Calculated properties

1. Nb4Mo [P-1]: hybrid DFT (HSE06) volume 17.3 Å³/atom
2. HgCdPb₄S₄Se₂ [P1]: hybrid DFT (HSE06) volume 27.5 Å³/atom
3. Sn₂ZnPb₃Te₆ [Amm2]: HISS volume 32.4 Å³/atom
4. AgRb₃O₂ [Ibam]: MACE-MPA-0 (machine-learned potential) volume 25.8 Å³/atom [measured: AgRb3O2 (P212121): volume 24.55 Å³/atom (diffraction)]
5. BaNi2Si2O7 [I4/mmm]: hybrid DFT (HSE06) (remark: not the ground state) volume 9.9 Å³/atom
6. Al₂GaN₃ [Immm], at 6 GPa: PET-OMat-S+D3(BJ) (machine-learned potential) volume 8.5 Å³/atom
7. AlNiLa [P4/nmm]: optB88-vdW volume 19.9 Å³/atom
8. NbTa₅S₆ [P3̄1m]: DFT (r2SCAN) volume 15.3 Å³/atom
9. AlZn₂CaSi [Imm2]: DFT (LDA) volume 17.0 Å³/atom
10. VRhGe [F-43m]: DFT-PBEsol volume 15.7 Å³/atom
11. FeNa₂Br₄ [Cmmm]: HISS volume 28.8 Å³/atom
12. RbAlO2 [I-42d]: MS1 volume 15.8 Å³/atom [measured: RbAlO2 (Fd-3m): volume 15.47 Å³/atom (diffraction)]
13. AgY₂Mg [Fm3̄m]: DFT (LDA) volume 23.6 Å³/atom
14. BeZnS2 [Pmn21]: DFT-PBEsol volume 16.5 Å³/atom
15. Ca₄SeTe₃ [Cmmm], -1.5% uniaxial strain along [010]: DFT-PBEsol volume 29.3 Å³/atom
16. vanadium disulfide (VS₂) [R3̄m]: rVV10 (remark: not the ground state; doubtful) volume 17.9 Å³/atom
17. BeCd₃S₂Te₂ [R3m]: DFT (r2SCAN) volume 26.9 Å³/atom
18. YAgO2 [P63/mmc], at 4 GPa: CHGNet 0.3.0 (machine-learned potential) volume 16.4 Å³/atom
19. zirconium monotelluride (ZrTe) [P4/nmm]: optB88-vdW volume 26.5 Å³/atom [measured: ZrTe (P-6m2): volume 23.63 Å³/atom (diffraction)]
20. GaIn₃P₃As [Pm]: DFT (LDA) volume 24.0 Å³/atom
21. wurtzite CdSe [P63mc], at 6 GPa: PET-OMat-S (machine-learned potential) volume 26.9 Å³/atom [measured: CdSe (P63mc) at ambient pressure: volume 28.05 Å³/atom (diffraction)]
22. AlBN₂ [P4̄m2]: BLYP volume 8.4 Å³/atom
23. GeSiC [P3m1]: DFT (LDA) volume 13.5 Å³/atom
24. Au₃La₃SbAs₂H₃ [R3]: DFT (r2SCAN) volume 19.6 Å³/atom
25. BiLi₂RbBrCl₅ [P1]: DFT-PBEsol volume 29.9 Å³/atom
26. Sc2Ru3Al [Cmmm]: PET-MAD-S 1.6 (machine-learned potential) volume 15.4 Å³/atom
27. AuKC₂ [P4₂/mmc], -1.2% biaxial strain in the (001) plane: DFT (r2SCAN) volume 24.3 Å³/atom
28. Ga₂Se₂S [Cm], -4.5% biaxial strain in the (100) plane: PET-OMAD-S+D3(BJ) (machine-learned potential) volume 19.7 Å³/atom
29. Rh₄Nb₄SbAs₃ [P4̄3m]: hybrid DFT (HSE06) volume 17.9 Å³/atom
30. Cs2KLa3Te3Se3 [P1]: DFT-PBEsol volume 37.2 Å³/atom
31. MnNiRhTa [I4̄m2]: hybrid DFT (HSE06) (remark: doubtful: it relaxed to a cell whose proportions differ from the given one's by over 8%) volume 14.2 Å³/atom
32. HfPtSe3Te [P3m1]: vdW-DF volume 27.7 Å³/atom